Compound & Symmetry & System & Functional & Remark & Result & lab value \\
\hline
Sn$_2$Ta & I4/mcm & - & r2SCAN+SOC & - & formation energy 0.04 eV per atom & - \\
BaHf$_4$S$_8$ & R$\bar{3}$m & neutral Ar interstitial, 26-atom cell, from the pure elements & GGA-PBEsol & - & formation energy 0.48 eV & - \\
CdHg$_4$Mg$_2$Te$_7$ & Cm & - & r²SCAN & - & lattice constant a 8.022 Å; lattice constant b 4.631 Å; lattice constant c 26.48 Å & - \\
DyPtSb & F-43m & - & HSE & - & net magnetic moment 1.67 μB per atom & - \\
CuNbTe$_2$ & P2$_1$/m & (0 0 1)-oriented surface, 6.9 Å film & HISS & - & density of states within about 0.2 eV of the Fermi level 0.149 states/eV per atom & - \\
Cu2ZrSSeTe & C2/m & (001) surface, 7.0 Å film & HSE & - & ionization potential 4.63 eV & - \\
Al$_2$Co$_2$IrRhTi$_2$ & P$\bar{4}$m2 & neutral Al-on-Co antisite (site 1 of 2), 32-atom cell, from the pure elements & SOGGA & doubtful: it includes the strain energy of another functional's geometry & formation energy 0.68 eV & - \\
inverse trirutile O$_6$V$_2$W & - & - & r²SCAN & - & net spin moment of the cell 8 μB; largest spin moment on one atom 1.565 μB & ordered moment = 0.9 μB (for V, neutron powder diffraction) \\
LaSiZn & P6$_3$/mmc & neutral Zn self-interstitial, 24-atom cell, from the pure elements & HSE & doubtful: it includes the strain energy of another functional's geometry & formation energy 1.26 eV & - \\
AgCa$_2$Cu$_3$Sn$_4$ & C222 & Y-on-Ca substitution, 1 in 6 & r²SCAN & doubtful & density of states within about 0.4 eV of the Fermi level 0.351 states/eV per atom & - \\
AlMg$_2$NaS$_4$ & I$\bar{4}$2m & Si-on-Al substitution, 1 in 8 & r2SCAN+D3(BJ) & - & net spin moment of the cell 1 μB; largest spin moment on one atom 0.258 μB & - \\
Ir$_4$Sn$_4$Sr$_3$ & I$\bar{4}$2m & neutral H interstitial, 33-atom cell & r2SCAN+SOC & - & density of states within about 0.4 eV of the Fermi level 0.422 states/eV per atom & - \\
CdO & - & slab cut parallel to the (110) plane, about 11 Å thick & HSE03 & - & calculated band gap 1.07 eV & - \\
B2 RuTi & Pm$\bar{3}$m & Mo-on-Ti substitution, 1 in 16 & r²SCAN & doubtful & substitution energy 2.21 eV & - \\
CoNi$_2$Rb$_2$S$_4$ & Fmmm & - & GGA-PBEsol & - & density of states within about 0.4 eV of the Fermi level 0.344 states/eV per atom; spin polarisation near the Fermi level -63.87 %; largest spin moment on one atom 0.862 μB & - \\
AlFe$_2$Ta & P4/mmm & Pb-on-Al substitution, 1 in 8 & GGA-PBEsol & - & substitution energy 3.09 eV & - \\
CsIO$_6$Pd & P312 & (11$\bar{2}$0)-oriented surface, 10.3 Å film & r²SCAN & - & ionization potential 6.18 eV & - \\
CdHgSe$_3$Zn & Cm & (0 1 0)-oriented surface, 10.5 Å film & optB86b-vdW & - & electron affinity 4.71 eV & - \\
La2YLuO6 & P21/c & Ba substituting for La, 1 in 8 & HISS & - & calculated widest gap near the Fermi level 4.816 eV; calculated gap between filled and empty levels 2.305 eV; net spin moment of the cell 1 μB; largest spin moment on one atom 0.845 μB & - \\
AuLaSn & P6$_3$mc & (11$\bar{2}$0)-oriented surface, 7.1 Å film & GGA-PBEsol & - & surface energy 1.16 J/m² & - \\
Ti4Pt4GeSi3 & I-42m & neutral Ti-on-Pt antisite, 24-atom cell & GAM & doubtful: the moment doesn't fit the electron count, so bands are partly filled on this k-mesh & net spin moment of the cell 4.249 μB; largest spin moment on one atom 1.133 μB & - \\
Ge$_3$SiTiW & C2 & - & HSE & doubtful: it includes the strain energy of another functional's geometry & formation energy -0.20 eV per atom & - \\
MoNb$_2$S$_8$Ta & P1 & Fe-on-Nb substitution (site 2 of 2), 1 in 4 & HSE & - & spin polarisation near the Fermi level 55.45 %; net spin moment of the cell 1.008 μB; largest spin moment on one atom 3.217 μB & - \\
CGe$_5$PbSi$_4$Sn & R3 & - & r²SCAN & - & volume 21.4 Å³ per atom & - \\